{"formula": "(112̄0) ordered ZnS₀.₆Se₀.₄ surface", "sg": "R3m", "case": "t_film = 3.9 Å", "xc": "PET-MAD-S 1.6 (machine-learned potential)", "surface formation energy [J m⁻²]": 0.39}
{"formula": "Fe₃NiP₂", "sg": "Pmn2₁", "xc": "PBEsol", "E_form [eV atom⁻¹]": -0.60}
{"formula": "ordered InSe₀.₇₅S₀.₂₅", "sg": "Cm", "xc": "LDA", "computed direct band gap [eV]": 0.225}
{"formula": "SiPCl", "sg": "P1", "case": "Br_Cl, substitution level 1/10", "xc": "revPBE+D3(BJ)", "remark": "doubtful: it includes the strain energy of another functional's geometry", "ΔE_sub [eV]": 0.32}
{"formula": "OsS₂ (osmium(IV) sulfide)", "sg": "Pnnm", "case": "(100) surface plane, t_film = 13.5 Å", "xc": "PBEsol", "surface formation energy [J m⁻²]": 2.35}
{"formula": "(112̄0) ordered Ga₀.₅Al₀.₅P surface", "sg": "R3m", "case": "t_film = 7.8 Å", "xc": "PBE", "electron affinity [eV]": 4.22}
{"formula": "Sb₂Se₂Te", "sg": "R3m", "case": "nanosheet, N = 2 layers", "xc": "LDA", "computed direct band gap [eV]": 0.438}
{"formula": "ordered PtGe₀.₅Si₀.₅", "sg": "Pmma", "xc": "PET-MAD-S 1.6 (machine-learned potential)", "frequency of the lowest Γ-point optical mode (negative values denote imaginary frequencies) [cm^-1]": 44.01}
{"formula": "ordered SnS₁.₇₅Se₀.₂₅", "sg": "Cm", "case": "nanosheet, layer number N = 1", "xc": "PBE+D3", "E_form [eV atom⁻¹]": -0.34}
{"formula": "Hf₂SiGeO₈", "sg": "P1̄", "xc": "r2SCAN", "CBM effective mass [m_0]": 0.81}
{"formula": "(112̄0) ordered PbS₀.₅Se₀.₅ surface", "sg": "R3m", "case": "t_film = 8.4 Å", "xc": "LDA", "average nearest-neighbour interatomic distance [Å]": 2.743, "distance between the top and bottom atomic planes of the slab [Å]": 6.242, "minimum distance between any two atoms [Å]": 2.711}
{"formula": "CoNiB2", "sg": "C2/m", "case": "(100) surface, 3.6 Å film", "xc": "PBE", "remark": "doubtful: it includes the strain energy of another functional's geometry", "surface formation energy [J m⁻²]": 2.18}
{"formula": "(110) MgLiSn surface", "sg": "F4̄3m", "case": "t_film = 11.2 Å", "xc": "PBEsol", "average nearest-neighbour interatomic distance [Å]": 2.799, "distance between the top and bottom atomic planes of the slab [Å]": 9.916, "minimum distance between any two atoms [Å]": 2.725}
{"formula": "Bi₃SbTe₆", "sg": "Pm", "xc": "r2SCAN+D3(BJ)", "CBM effective mass [m_0]": 0.12}
{"formula": "Cu₂InAlO₄", "sg": "C2/m", "xc": "SevenNet-l3i5 (machine-learned potential)", "remark": "without LO-TO splitting", "maximum zone-center phonon frequency (no LO-TO splitting) [cm^-1]": 699}
{"formula": "ThSb₂ (thorium diantimonide)", "sg": "Cmme", "case": "As_Sb (5-fold site), +1.5% biaxial strain in the (110) plane, 1/16 doping", "xc": "PBEsol", "ΔE_sub [eV]": -0.27}
{"formula": "Sc3AlInN5", "sg": "Imm2", "xc": "r2SCAN+rVV10", "remark": "doubtful: it includes the strain energy of another functional's geometry", "ΔH_mix relative to Sc₃In₂N₅ (Immm) and Sc₃Al₂N₅ (Immm) [meV per atom]": 10.91}
{"formula": "(100) t-zirconium(IV) oxide surface", "case": "t_film = 7.2 Å", "xc": "HSE06", "computed band gap [eV]": 5.09, "measured": "bulk ZrO2 (tetragonal, P42/nmc): band gap 5.8 eV"}
{"formula": "B3N2As", "sg": "Imm2", "case": "(100) surface, 5.7 Å film", "xc": "LDA", "E_vac − E_VBM [eV]": 5.85}
{"formula": "IrNiSi₂", "sg": "Pmn2₁", "case": "neutral Vac_Si (site 2 of 2), 32-atom supercell", "xc": "PBE", "mean radial shift ⟨Δr⟩ of the defect's first neighbours (negative if inward) [Å]": -0.017, "largest displacement magnitude among host-lattice atoms [Å]": 0.121}
{"formula": "(112̄0) ordered In₀.₅Ga₀.₅Sb surface", "sg": "P3m1", "case": "t_film = 6.8 Å", "xc": "PBEsol", "E_vac − E_VBM [eV]": 4.96}
{"formula": "LaYS3", "sg": "P3m1", "case": "(11-20) surface, 9.0 Å film", "xc": "HSE06@PBE", "computed direct band gap [eV]": 3.475, "measured": "bulk LaYS3 (P21/m): band gap 2.0 eV (at an unstated temperature)"}
{"formula": "CaCl2-type TiO2", "sg": "Pnnm", "case": "H substituting for O, under -1.5% of biaxial strain in the (100) plane, 3.12% H", "xc": "PBE", "lattice constant a [Å]": 4.574, "b lattice parameter [Å]": 4.737, "unit-cell edge length c [Å]": 2.919, "mean dopant–neighbour distance over the 3 closest atoms [Å]": 2.106, "relative change in mean atomic volume [%]": 0.187}
{"formula": "(110) monoclinic caustic soda surface", "sg": "P2₁/m", "case": "t_film = 9.4 Å", "xc": "LDA", "E_vac − E_VBM [eV]": 4.53}